Calculated properties

[DFT (LDA)] CdZn4Te5 (R3m), (11-20) surface, 6.5 Å film: ionisation energy = 5.36 eV
[DFT (LDA)] GeBiSbSe4 (R3m, No. 160), two-dimensional (2D) nanosheet, 2-layer: cleavage energy E_cl = 0.37 J/m^2
[DFT-PBEsol] Fe9CoPt2 (P2/m, No. 10): electronic density of states near the Fermi level (within about 0.4 eV) = 0.827 states/eV per atom, spin polarisation in the vicinity of the Fermi level = -39.18 %, maximum spin magnetic moment on a single atom = 2.751 μ_B
[MACE-MPA-0+D3(BJ) (machine-learned potential)] (010)-oriented m-Li2ZrO3 surface, 4.5 Å thick film: surface formation energy = 2.66 J/m^2
[DFT (r2SCAN)] diaspore (HAlO2) (Pnma), (010) surface, 4.3 Å film: ionisation energy = 8.87 eV
[PBE+D3(BJ)] Sn2S3Se (Pmn21, No. 31), two-dimensional (2D) nanosheet, 2-layer: calculated E_g = 0.98 eV
[AM05] SrCuOS (Pm, No. 6), As replacing S (next to 1 Cu), 1/8 substitution: electronic density of states near the Fermi level (within about 0.4 eV) = 0.252 states/eV per atom
[DFT-PBEsol] (001)-oriented RuRh surface (C2/m, No. 12), 16.5 Å thick film: WF = 5.14 eV
[PET-OMat-S+D3(BJ) (machine-learned potential)] rhombohedral MoS2, two-dimensional (2D) nanosheet, 4-layer: cleavage energy E_cl = 0.47 J/m^2
[DFT-PBEsol] Cr2MoWN4 (P2/m, No. 10): calculated density = 10.24 g cm⁻³, mean nearest-neighbor separation = 2.055 angstrom, average distance from Mo to its 6 nearest neighbors = 2.155 angstrom, average distance from W to its 6 nearest neighbors = 2.148 angstrom
[DFT (r2SCAN)] Ba2TiSnO6 (Fm-3m), neutral Ba vacancy, 30-atom cell, from the pure elements (remark: doubtful: it includes the strain energy of another functional's geometry): defect formation energy = 9.81 eV
[DFT-PBE] SiGe5N8 (Pm, No. 6), Al replacing Ge (site 5 of 5), 1/10 substitution (remark: doubtful): total spin magnetic moment of the cell = 0.000 μ_B, maximum spin magnetic moment on a single atom = 0.000 μ_B
[DFT-PBEsol] WMoO4, Nb replacing Mo in a sheet, 1/6 substitution: substitution energy = -1.26 eV
[DFT-PBEsol] TiMoWNiGe8 (Pm, No. 6): electronic density of states near the Fermi level (within about 0.4 eV) = 0.345 states/eV per atom, ΔH_mix relative to TiMo2NiGe8 (Pm) and TiW2NiGe8 (Pm) = 0.422 meV per atom
[DFT-PBEsol] BaCu2As2 (I4/mmm): unit-cell edge length a = 4.185 angstrom, c lattice constant = 11.32 angstrom, calculated density = 6.939 g cm⁻³, mean nearest-neighbor separation = 2.625 angstrom, minimum nearest-neighbour distance = 2.443 angstrom [measured: a = 4.446, c = 10.07 Å]
[DFT (r2SCAN)] ThTc2Si2 (I4/mmm, No. 139), Y replacing Th, 1 in every 5, with +1.6% equibiaxial strain parallel to (001) in the ordered crystal's frame: substitution energy = 0.29 eV
[DFT-PBEsol] (11-20)-oriented GeSb2Se4 surface (R-3m, No. 166), 3.8 Å thick film: mean nearest-neighbor separation = 2.510 angstrom, distance between the top and bottom atomic planes of the slab = 2.628 angstrom, minimum nearest-neighbour distance = 2.417 angstrom
[HSE06@PBE] Mg8S7Se (P3m1, No. 156), neutral S vacancy (site 6 of 7), calculated in a cell of 48 atoms: calculated largest energy gap near the Fermi level = 2.685 eV, calculated E_gap (HOMO-LUMO) = 2.685 eV
[DFT-PBEsol] PtNiSi2 (P4mm, No. 99), Au replacing Pt, 25% Au substitution: unit-cell edge length a = 3.283 angstrom, c lattice constant = 4.875 angstrom, average bond length at the dopant site (6 nearest neighbors) = 2.537 angstrom, change in cell volume per atom = 1.595 %
[GLLB-SC] (010)-oriented CdZnSe2 surface (Cm, No. 8), 4.1 Å thick film: calculated E_g = 4.21 eV [measured: bulk CdZnSe2 (alloy, F-43m): band gap = 2.1 eV (experimental value quoted from Adachi's 2009 compilation)]
[HSE06@PBE] InGaTe2, sheet: calculated largest energy gap near the Fermi level = 1.928 eV, calculated E_gap (HOMO-LUMO) = 1.928 eV
[DFT (LDA)] Ca4SiI2Br2 (P-42m): maximum zone-centre vibrational frequency of the computational cell = 246.1 cm-1
[SevenNet-0 (machine-learned potential)] GaSe, neutral Ga vacancy in a sheet, 64-atom supercell, Ga-rich conditions: defect formation energy = 1.99 eV
[MACE-MPA-0 (machine-learned potential)] MnZnTe2 (P-3m1) (remark: without LO-TO splitting): ω_max(Γ) = 143 cm-1